Calculated properties

PET-OMat-S (machine-learned potential) predicts that Fe1 O3 Sc1 [R3c] has a bulk modulus K of 170 GPa.
rev-vdW-DF2 gives a two-dimensional (2D) nanosheet of Ge1 S4 Sb2 (remark: doubtful) an EA of 5.1 eV.
optB86b-vdW gives WVS4 [P-3m1] a total magnetic moment per atom of 0.1 μ_B/atom.
r2SCAN meta-GGA gives Lu1 O8 Ta2 Y1 [C2] an average volume per atom of 12 Å³/atom.
As measured, Ca2 Ge1 O4 (Pnma) has a volume of 14.46 Å³/atom (295 K, diffraction). r2SCAN meta-GGA gives Ca2 Ge1 O4 [P21/c] an average volume per atom of 14 Å³/atom.
DFT (PBE) predicts that C1 Pb1 Se1 Sn1 [R3m] (at 2 GPa) has a calculated VBM–CBM gap of 0.2 eV.
Tersoff (force field) predicts that GeSi5 [P3m1] (at 1 GPa) has an average volume per atom of 20 Å³/atom.
r2SCAN meta-GGA predicts that ThS [Fm-3m] has an elastic constant C44 of 12.45 GPa and a Hill-averaged Poisson ratio of 0.354.
DFT-LDA predicts that Ga2 S1 Te2 [R3m] has an average volume per atom of 23 Å³/atom.
PET-OMat-S (machine-learned potential) gives corundum-type Mg4Ta2O9 (+3% biaxial strain in the (11-20) plane) a strain energy per atom of 15.94 meV/atom and a mean biaxial stress (tension positive) of 7.331 GPa.
PBE+U predicts that O6 Rh1 Sr2 V1 [Fm-3m] has a largest on-site spin moment of 0.000 μB.
When ReSSe (alloy, P-1) is measured, the optical gap is 1.39 eV (exciton peak in optical absorption). SCAN gives ReSSe [P-6m2] a calculated VBM–CBM gap of 0.0 eV.
MACE-MPA-0 (machine-learned potential) gives VF2 [P42/mnm] (+1% biaxial strain in the (001) plane, other dimensions held) (remark: without LO-TO splitting) a highest-frequency Γ mode without LO–TO splitting of 415 cm-1.
PBEsol+D3(BJ) gives Al1 As1 P1 Tl1 [R3m] a hole effective mass (harmonic mean over directions) of 0.084 m₀.
DFT (PBE) predicts that Li1 Pd2 Sn1 [Fm-3m] has an elastic constant C44 of 54.78 GPa and a Hill-averaged Poisson ratio of 0.401.
PBE+D3(BJ) predicts that WMo3S4Se4 [P3m1] has an average volume per atom of 18 Å³/atom.